Simulation summary

| Crystal | Symmetry | System | Theory | Remark | Result | lab value |
|---|---|---|---|---|---|---|
| bare a-InGaZnO<sub>4</sub> | - | C atom (in C2H6Al; bonded to 3 H and Al) of reacted AlMe3 (split into C2H6Al (on O and Zn) and CH3 (on In)), adsorbate coverage of 0.86 per nm² | r²SCAN on r²SCAN+rVV10 geometries | one small patch, and a learned potential made the glass; other products may be lower | C Bader charge (ground state) -0.71 e; QTAIM charge of C in the presence of the core hole, including the hole's charge -1.37 e; gain in QTAIM electron population of the adsorbate due to the core hole (exaggerates the charge transfer) 0.11 | - |
| hydroxylated (-111) surface of monoclinic ZrO<sub>2</sub> with 4.5 bridging OH groups per nm² | - | N atom (in C11H24HfN3; bonded to 2 C and Hf; N-C 1.44 to 1.45 Å, N-Hf 2.04 Å) of reacted HfCp(NMe2)3 (turned into C11H24HfN3 (with H from the slab, on O)), adsorbate coverage of 0.75 per nm² | PBEsol ΔSCF on r²SCAN+rVV10 geometries | its lab check passed, but had no case like this; other products may be lower | N 1s core ionization energy (relative to the vacuum level of the surface with no adsorbate, calibrated using one experimental peak) 402.62 eV | - |
| cubic RuAl (ruthenium aluminide) | Pm-3m | V_Al–B complex, B adjacent to 8 Ru and 6 Al, including the cost of creating the vacancy, B<sub>2</sub>H<sub>6</sub> as B source with H<sub>2</sub> as by-product, elemental reservoir for the removed Al | RPBE on rescaled r²SCAN geometries | not checked against measurements | energy of solution ΔE<sub>sol</sub> (ZPE not included) 2.19 eV; solution energy with zero-point vibrational energy (ZPVE) evaluated at the r2SCAN level 1.80 eV | - |
| zinc-blende gallium arsenide | F-43m | arsenic-hydrogen pair (As<sub>Ga</sub>–H<sub>i</sub>), minimum-energy configuration at every charge state | r²SCAN | - | relaxation volume at charge -1, Fermi level at the top of the valence band 14.6 Å3; Ω<sub>rel</sub> for q = -1 with E<sub>F</sub> at the conduction-band minimum -3.2 Å3; sensitivity of the defect formation energy to biaxial tensile strain in the (001) plane, charge state -1, electron chemical potential at the VBM -75 meV/%; strain derivative of the defect formation energy for uniaxial stress along [110] (tensile strain positive), charge state -1, E<sub>F</sub> at the VBM, minimum over defect orientations -41 meV/%; maximum strain derivative of the defect formation energy over orientations, uniaxial tension along [110], charge state -1, Fermi level at the VBM -33 meV/% | - |
| silicon-I | - | nitrogen-tin pair (N<sub>Si</sub>–Sn<sub>Si</sub>), charge +1, atom: N with 3 Si at 1.96 Å and 1 Sn at 2.41 Å, part of the defect | r²SCAN ΔSCF | such values missed their lab check; one k-point can split like atoms by about 0.3 eV; less sure, as charge may have moved towards the hole | N 1s XPS chemical shift vs. N on the Si site (q = -1) 1.72 eV; final-state screening term in ΔE<sub>B</sub>(N 1s) relative to N_Si(q = -1) -0.36 eV | - |
| Hf on W's site beside a vacancy of S in free-standing monolayer 2H-WS2 | - | - | rev-vdW-DF2 | such values missed their lab check | (0/-) thermodynamic transition level above the valence band edge 0.57 eV; (0/-) thermodynamic transition level below the conduction band edge 1.29 eV; vacuum-aligned ε(0/-1) -5.36 eV; (-/2-) thermodynamic transition level above the valence band edge 1.62 eV; (-/2-) thermodynamic transition level below the conduction band edge 0.24 eV; vacuum-aligned ε(-1/-2) -4.31 eV | - |
| Al on Ga's site in free-standing monolayer GaS | - | - | rev-vdW-DF2 | a lower bound, as the guest's own compounds aren't counted; not checked against measurements | E^f(q = 0) at the Ga-rich limit, Al chemical potential set by bulk fcc Al -0.64 eV; E^f(q = 0) at the S-rich limit, Al chemical potential set by bulk fcc Al -1.92 eV | - |
| a-InGaZnO (In:Ga:Zn = 2:1:1) | - | O atom (bonded to 1 In, 1 Ga and 1 Zn; 2.96 Å from the defect) at an O vacancy (charge 0; the missing O was bonded to 1 In, 1 Ga and 1 Zn; nearest metals Zn at 1.5 Å, Ga at 1.7 Å, In at 2.1 Å, Ga at 2.9 Å and Zn at 3.5 Å) | r²SCAN | not checked against measurements; a learned potential made the glass; with the core hole its sign may differ | initial-state ΔBE(O 1s) vs. the O mean in the defect-free film -0.17 eV; initial-state chemical shift of the O 1s XPS binding energy from the same atom's defect-free value 0.04 eV | - |
| 4H-silicon carbide | P6<sub>3</sub>mc | boron-oxygen pair (B<sub>C</sub>–O<sub>i</sub>), 4H polytype, charge 0, spin 1/2, on the hexagonal site of C, about Cs symmetry, nucleus: Si with 1 O at 1.85 Å, 3 C at 1.86 to 1.91 Å and 1 B at 2.09 Å, 2.09 Å from the atom with the most spin | HSE06 | this charge is never the stable one | atomic spin population (Voronoi partitioning) 0.143 electrons; spin-up minus spin-down s occupation in the atom's PAW sphere 0.007 electrons; N<sub>p</sub>↑ − N<sub>p</sub>↓ in the atom's PAW sphere 0.047 electrons; d-orbital spin population in the atom's PAW sphere 0.030 electrons | - |
| cubic TiN (titanium nitride) | Fm-3m | freestanding 1.06-nm-thick (100)-oriented thin film, 5-atomic-layer-thick film | PBEsol on rescaled r²SCAN geometries | not checked against measurements | per-atom excess energy E<sub>exc</sub> vs. bulk (0 K) 0.164 eV atom⁻¹; excess energy normalized by the nominal surface area at 0 K 1.49 J m-2 | - |
| filled skutterudite LaFe<sub>4</sub>P<sub>12</sub> | - | - | r²SCAN | - | unit-cell edge length a 7.805 Å | a = 7.831 Å (powder X-ray diffraction) |
| CNH(a) → NH(a) + C(a), HfN(100), Hf/N termination | - | - | optB88-vdW//rev-vdW-DF2 | not checked against measurements; the program warned about an electronic state | ΔE<sub>rxn</sub> (species adsorbed separately) 0.58 eV | - |